First-principles data

revPBE run on CuRhO2 (I4_1/amd) (remark: without LO-TO splitting) finished: highest zone-center phonon frequency = 455 cm⁻¹
DFT-PBEsol run on Pt3N (P6_322) (remark: without LO-TO splitting) finished: highest zone-center phonon frequency = 377 cm⁻¹
DFT-PBEsol run on double perovskite barium zinc tungstate, ε_[110] = -1.2%, uniaxial (remark: without LO-TO splitting) finished: highest zone-center phonon frequency = 815 cm⁻¹ [observed: unstrained Ba2ZnWO6 (Fm-3m): highest zone-centre phonon 822 cm⁻¹ (powder, Raman)]
GFN1-xTB (tight binding) run on RuO2 (P42/mnm), +1% uniaxial strain along [001], other dimensions held (remark: without LO-TO splitting) finished: highest zone-center phonon frequency = 528 cm⁻¹ [observed: unstrained RuO2 (rutile, P42/mnm): highest zone-centre phonon 715 cm⁻¹ (B2g, highest of Raman-active modes only, Raman scattering)]
DFT-r2SCAN run on CsCl-type ZrPt (remark: without LO-TO splitting) finished: highest zone-center phonon frequency = 118 cm⁻¹
PET-MAD-S 1.6 (machine-learned potential) run on In2GaSb3 (P3m1) (remark: without LO-TO splitting) finished: highest zone-center phonon frequency = 205 cm⁻¹
DFT-PBE run on lithium gallium selenide (LiGaSe2) (R3m) (remark: without LO-TO splitting) finished: highest zone-center phonon frequency = 404 cm⁻¹
MACE-MPA-0 (machine-learned potential) run on Sr2HfSnO6 (Fm-3m) (remark: without LO-TO splitting) finished: highest zone-center phonon frequency = 789 cm⁻¹
DFT-r2SCAN run on ZrCoAs (F-43m) (remark: without LO-TO splitting) finished: highest zone-center phonon frequency = 253 cm⁻¹
MACE-MPA-0 (machine-learned potential) run on AuCu3-type ScGa3 (remark: without LO-TO splitting) finished: highest zone-center phonon frequency = 240 cm⁻¹
PET-OMat-S (machine-learned potential) run on Ga6N5P (P3m1) (remark: without LO-TO splitting) finished: highest zone-center phonon frequency = 673 cm⁻¹
DFT-PBE run on Ba2ZrTiO6 (Amm2) (remark: without LO-TO splitting) finished: highest zone-center phonon frequency = 681 cm⁻¹
DFT-r2SCAN run on SnSi7 (Amm2), +2% biaxial (001) strain at constant perpendicular cell length (remark: without LO-TO splitting) finished: highest zone-center phonon frequency = 473 cm⁻¹
PET-OMat-S (machine-learned potential) run on grattarolaite (Fe3PO7) (R3m), -2.25% biaxial strain in the (0001) plane (remark: not the ground state; without LO-TO splitting) finished: highest zone-center phonon frequency = 1038 cm⁻¹
MACE-MPA-0 (machine-learned potential) run on In3Cl2I (P-6m2) (remark: without LO-TO splitting) finished: highest zone-center phonon frequency = 141 cm⁻¹
PET-OMat-S (machine-learned potential) run on Ag2Cu3Al3 (C2/m) (remark: without LO-TO splitting) finished: highest zone-center phonon frequency = 309 cm⁻¹
DFT-PBEsol run on Al2PSb (R3m), +1.6% equibiaxial strain in (0001) (remark: without LO-TO splitting) finished: highest zone-center phonon frequency = 409 cm⁻¹
GFN1-xTB (tight binding) run on In3GaN3As (P3m1), +1% equibiaxial strain in (11-20) (remark: without LO-TO splitting) finished: highest zone-center phonon frequency = 443 cm⁻¹
PET-MAD-S 1.6 (machine-learned potential) run on ZrCuSi2 (P4/nmm), -3% equibiaxial strain in (001) (remark: without LO-TO splitting) finished: highest zone-center phonon frequency = 386 cm⁻¹
DFT (LDA) run on β-magnesium arsenide (P-3m1) (remark: without LO-TO splitting) finished: highest zone-center phonon frequency = 297 cm⁻¹
PET-OMat-S (machine-learned potential) run on tin(II) iodide (SnI2), 2D slab, cell parameters taken from PbI2 (remark: without LO-TO splitting) finished: highest zone-center phonon frequency = 131 cm⁻¹
DFT (LDA) run on Pb2ZrTiO6 (P4mm) (remark: without LO-TO splitting) finished: highest zone-center phonon frequency = 794 cm⁻¹
DFT-PBEsol run on In2AlSb3 (I-4m2), +1% biaxial strain in the (001) plane (remark: without LO-TO splitting) finished: highest zone-center phonon frequency = 299 cm⁻¹
DFT-PBEsol run on InAlPBi (R3m), on the lattice of InAlPSb (remark: without LO-TO splitting) finished: highest zone-center phonon frequency = 425 cm⁻¹